Computed values

BLYP predicts that AlMg14Sb in No. 187 (-3.6% (10-10) biaxial strain) has a density of states within about 0.4 eV of the Fermi level of 0.369 states/eV per atom and a mean in-plane stress, positive in tension of -2.695 GPa.

SevenNet-l3i5 (machine-learned potential) gives PbAlZr3Hf3 in No. 148 (remark: without LO-TO splitting) a highest zone-center phonon of 215 cm⁻¹.

SCAN predicts that TiSi2O6 in No. 21 has a theoretical smallest direct gap of 4.859 eV.

PET-OMat-S (machine-learned potential) predicts that GaBAsSb in No. 25 has a bulk modulus of 73 GPa.

SevenNet-0 (machine-learned potential) predicts that Si2GeSn in P3m1 has a volume of 24 Å³ per atom.

DFT (PBEsol) predicts that FeRuSr2O6 in No. 123 (uniaxial strain ∥ [110]: +0.75%) has a mean transverse strain of -0.214 %.

Experimentally, unstrained BaF2 (fluorite, Fm-3m) has a smallest direct gap of 11.0 eV (single crystal, Γ15-Γ1 interband transition, above exciton peak, reflection spectra). HSE06@PBE predicts that BaF2 (barium fluoride) in No. 225 (in the SrF2 lattice) has a theoretical smallest direct gap of 9.670 eV.

DFT (PBE) predicts that an atomically thin sheet of BiSbSe3 has an electron affinity of 5.1 eV.

DFT (PBEsol) predicts that Al2PSb in P4/mmm (at 6 GPa) has a lattice constant a of 3.755 Å, a lattice constant c of 5.266 Å, a density of 4.623 g/cm³, a mean distance to the nearest neighbour of 2.633 Å, a shortest distance from Al to its first shell of neighbours of 2.633 Å and a longest distance from Al to its first shell of neighbours of 2.655 Å.

HSE06@PBE predicts that SnCSi2O8 in No. 47 has a theoretical smallest direct gap of 2.181 eV.

Experimentally, Mo0.25W0.75S2 (alloy, P63/mmc) has a band gap of 2.27 eV (1 layer, 300 K, scanning tunnelling spectroscopy). HSE06@PBE predicts that W3MoS8 in Pmm2 (-2.4% biaxial strain in the (010) plane) has a theoretical smallest direct gap of 1.764 eV.

Experiment gives CdTe (cubic, F-43m) a density of 5.87 g/cm³ (300 K). DFT (PBEsol) gives CdTe in P6222 a density of 6.563 g/cm³, a mean distance to the nearest neighbour of 2.837 Å, a lattice constant a of 4.526 Å and a mean distance from the Cd site to its 4 nearest neighbours of 2.837 Å.

PET-OMat-S (machine-learned potential) predicts that Ni2CoPtGe2Si2 in No. 6 has a volume of 14 Å³ per atom.

PW91 gives Zr2HfLi in No. 25 a density of states within about 0.2 eV of the Fermi level of 1.230 states/eV per atom and a mean Fermi velocity of 2.457 10⁵ m/s.

MS2 gives ordered Ge0.75Si0.25O2 in No. 9 (remark: doubtful: it includes the strain energy of another functional's geometry) a formation energy of -2.0 eV per atom.

PET-OMat-S+D3(BJ) (machine-learned potential) gives BiTeCl (bismuth tellurochloride) in No. 186 (biaxially strained by +4.5% in the (0001) plane, cell otherwise fixed) an energy relative to the unstrained cell of 26.84 meV/atom and a mean in-plane stress, positive in tension of 2.653 GPa.